Within AM05, Ta2Mn (I4/mmm) is found to have a V/N of 15.1 Å³/atom.
Within HSE06, Cu2SnSiP4 (I-4) is found to have a V/N of 19.5 Å³/atom.
Ba2NbO4 (I4/mmm) was studied in LAK, where its V/N equals 16.6 Å³/atom.
VPb2 (Fddd) was studied in r²SCAN, where its V/N equals 22.3 Å³/atom.
Experiment gives TaO2 (I41/a) a volume of 11.31 Å³/atom (diffraction). TaO2 (I41/a) was studied in MACE-MPA-0 (machine-learned potential), where its V/N equals 12.0 Å³/atom.
AuBiOSe (P4/nmm) was studied in r²SCAN, where its V/N equals 19.1 Å³/atom.
Sb2TeO6 (Aea2) was studied in MACE-MPA-0+D3(BJ) (machine-learned potential), where its V/N equals 14.0 Å³/atom.
Within AM05, PdPtAuZn (I4/mmm) is found to have a V/N of 14.8 Å³/atom.
Ru3GaGe2 (P63/mmc) was studied in GGA-PBEsol, where its V/N equals 16.4 Å³/atom.
Within PET-OMat-S (machine-learned potential), Mn2B3 (P63/mmc) is found to have a V/N of 8.0 Å³/atom.
MoW3S7Te (P3m1) was studied in GFN1-xTB (tight binding) (remark: doubtful: it relaxed to a cell whose proportions differ from the given one's by over 8%), where its V/N equals 17.4 Å³/atom.
C4Cl3CoO4Ge (R3) was studied in rVV10, where its V/N equals 19.0 Å³/atom.
Within r²SCAN, CoAg5 (Cmmm) (remark: not the ground state) is found to have a V/N of 16.5 Å³/atom.
Mn2SnPb3 (Fmm2) (+1.2% equibiaxial strain in (001)) was studied in PET-OMat-S (machine-learned potential), where its V/N equals 23.5 Å³/atom.
Within OFR2, TaRuN (P4/nmm) is found to have a V/N of 11.9 Å³/atom.
When YbAs (Fm-3m) is measured, the volume is 23.12 Å³/atom (diffraction). Within GGA-PBEsol, YbAs (ytterbium arsenide) (Fm-3m) (remark: doubtful) is found to have a V/N of 22.5 Å³/atom.
Within r²SCAN, Pt2Pb5 (R-3m) is found to have a V/N of 27.0 Å³/atom.
Na2LaScTe4 (P2/m) was studied in PET-OMat-S (machine-learned potential), where its V/N equals 32.4 Å³/atom.
Experimentally, K2ReCl6 (Fm-3m) has a volume of 26.64 Å³/atom (diffraction). Within HSE06, antifluorite potassium hexachlororhenate (Fm-3m) (remark: not the ground state) is found to have a V/N of 27.7 Å³/atom.
Within HSE06, Rh4CuNiAl6 (C2/m) is found to have a V/N of 13.0 Å³/atom.
Within LDA, RbMgBiCl6 (P312) (at p = 4.5 GPa) is found to have a V/N of 24.8 Å³/atom.
In the lab, unstrained TiPt3 (Pm-3m) shows a volume of 14.80 Å³/atom (diffraction). L12 TiPt3 (Pm-3m) (uniaxially strained by -2% along [110]) was studied in MEAM (force field), where its V/N equals 15.2 Å³/atom.
Within r2SCAN+D3(BJ), CTe2 (carbon ditelluride) (Pbcn) (at p = 1 GPa) is found to have a V/N of 31.3 Å³/atom.
Within MACE-MPA-0 (machine-learned potential), Ni6FeIr (P-3m1) is found to have a V/N of 11.6 Å³/atom.